First-principles data

## BiInO3 (bismuth indate) (Cmc2_1)
DFT-r2SCAN results
volume per atom: 14 Å³ per atom
experimental value: BiInO3 (Pna21): volume 13.99 Å³/atom (diffraction)